Ir substituting for Al (site 3 of 3) in WAl5 (P6322) (1 in 30) was studied in DFT-r2SCAN, where its unit-cell edge length a equals 4.841 Å, its unit-cell edge length c equals 8.885 Å, its mean dopant–neighbour distance over the 12 closest atoms equals 2.740 Å and its volumetric strain based on volume per atom equals -0.431 %.
A La_Ba center in Au3BaSi (C2/m, no. 12) (1 out of 6) was studied in DFT-PBEsol, where its unit-cell edge length a equals 9.043 Å, its b lattice parameter equals 9.055 Å, its unit-cell edge length c equals 5.303 Å, its mean dopant–neighbour distance over the 16 closest atoms equals 3.392 Å and its volumetric strain based on volume per atom equals -1.081 %.
Experimentally, Ga2S3 (Cc) has a = 11.127, b = 6.412, c = 7.038 Å (monoclinic alpha'-Ga2S3, 300 K, powder XRD, on the paper's own axes). Within DFT-HSE06, monoclinic Ga2S3 (Cc, no. 9) is found to have a unit-cell edge length a of 11.34 Å, a b lattice parameter of 6.498 Å and a unit-cell edge length c of 7.075 Å.
A Si_P center (site 4 of 5) in Al4In4P5Sb3 (Pm, no. 6) (1 out of 10) was studied in DFT-r2SCAN, where its unit-cell edge length a equals 8.448 Å, its b lattice parameter equals 4.119 Å, its unit-cell edge length c equals 12.65 Å, its mean dopant–neighbour distance over the 4 closest atoms equals 2.506 Å and its volumetric strain based on volume per atom equals 0.211 %.
Within DFT-HSE06, MnTiO4 (P2_1/c, no. 14) is found to have a unit-cell edge length a of 5.339 Å, a b lattice parameter of 4.486 Å and a unit-cell edge length c of 5.324 Å.
As measured, AlCo2U2 (P4/mbm) has a = 7.091, c = 3.461 Å (U3Si2 type). AlCo2U2 (P4/mbm, no. 127) was studied in DFT-r2SCAN, where its unit-cell edge length a equals 7.052 Å and its unit-cell edge length c equals 3.355 Å.
Within DFT-r2SCAN, a Zn_Ir center in pyrite IrO2 (1 out of 16) is found to have a unit-cell edge length a of 4.882 Å, a mean dopant–neighbour distance over the 6 closest atoms of 2.064 Å and a volumetric strain based on volume per atom of 0.042 %.
Within DFT-HSE06, GeSi5 (P-6m2) is found to have a unit-cell edge length a of 3.857 Å and a unit-cell edge length c of 19.11 Å.